First-principles data

CoSeS (P2$_{1}$3), (001) face, film thickness 11.1 Å
functional: v2-sregTM
E$_{vac}$ − E$_{F}$: 4.77 eV

Cu2HgGeS2Se2 (Fmm2), (110) surface, 14.0 Å film
functional: GGA-PBEsol
calculated VBM–CBM gap: 0.00 eV

cesium tantalum bromide (Cs$_{2}$TaBr$_{6}$) (Fm$\bar{3}$m)
functional: MACE-MPA-0 (machine-learned potential)
lowest q = 0 optical phonon frequency ν$_{opt}$ (minus sign if imaginary): 28.98 cm-1

beryllium cadmium mercury telluride (BeCd$_{2}$HgTe$_{4}$) (Pmm2), neutral Te vacancy defect (Vac$_{Te}$) (next to 1 Be), 32-atom supercell, referenced to the pure elements
functional: HSE
remark: doubtful: it includes the strain energy of another functional's geometry
ΔE$_{f}$: 2.13 eV

chromium cobalt phosphide (CrCoP) (Pnma), substitutional Se on the P site (Se$_{P}$), on 1 of 8 sublattice sites
functional: r2SCAN-L
remark: doubtful: it includes the strain energy of another functional's geometry
ΔE$_{sub}$: 1.79 eV

Ti3Zn2N (P4132)
functional: GGA-PBEsol
ν$_{H}$: 0.244
v$_{L}$ (polycrystal): 6.974 km/s
transverse acoustic velocity v$_{T}$ in polycrystalline form: 4.057 km/s
Debye temperature from elastic constants: 571.8 K

palladium carbide (Pd$_{3}$C) (P6$_{3}$22)
functional: PET-OMAD-S (machine-learned potential)
average volume per atom: 12.7 Å³ per atom

Ni$_{8}$Cu$_{3}$ intermetallic (C2/m), (100) face, film thickness 3.8 Å
functional: HSE
remark: doubtful
E$_{vac}$ − E$_{F}$: 4.21 eV

Cd$_{2}$MgS$_{2}$Te (Cm)
functional: HSE
average volume per atom: 27.7 Å³ per atom

lithium triniobate (P2$_{1}$/c)
functional: r2SCAN+rVV10
average volume per atom: 11.3 Å³ per atom
observed: volume 11.40 Å³/atom (diffraction)

chalcopyrite copper aluminium disulphide, substitutional Sb on the Al site (Sb$_{Al}$), on 1 of 8 sublattice sites
functional: revM06
calculated widest gap in the density of states around E$_{F}$: 3.255 eV
calculated HOMO-LUMO gap: 3.255 eV
observed: CuAlS2 (I-42d): band gap 3.55 eV (as the free exciton's energy, at 10 or 77 K, by photoluminescence, on a single crystal)

ordered Sr$_{0.5}$Ca$_{1.5}$Zn (P4mm), substitutional Al on the Zn site (Al$_{Zn}$) (next to 4 Ca and 4 Sr), on 1 of 8 sublattice sites
functional: GGA-PBEsol
ΔE$_{sub}$: 0.11 eV

hafnium nickel telluride (Hf$_{6}$NiTe$_{2}$) (P31m), substitutional P on the Te site (P$_{Te}$), on 1 of 6 sublattice sites
functional: HSE
ΔE$_{sub}$: -1.27 eV

Co$_{6}$Pd intermetallic (R$\bar{3}$m)
functional: MEAM (force field)
incompressibility: 212 GPa

rock-salt zirconium(III) nitride, substitutional Li on the Zr site (Li$_{Zr}$), x_Li = 3.7%
functional: r²SCAN
mean density of states in a window of roughly ±0.4 eV centred on E$_{F}$: 0.279 states/eV per atom

Ca$_{5}$AuZn$_{4}$ intermetallic (P4/mmm)
functional: DFT-LDA
mean density of states in a window of roughly ±0.4 eV centred on E$_{F}$: 0.677 states/eV per atom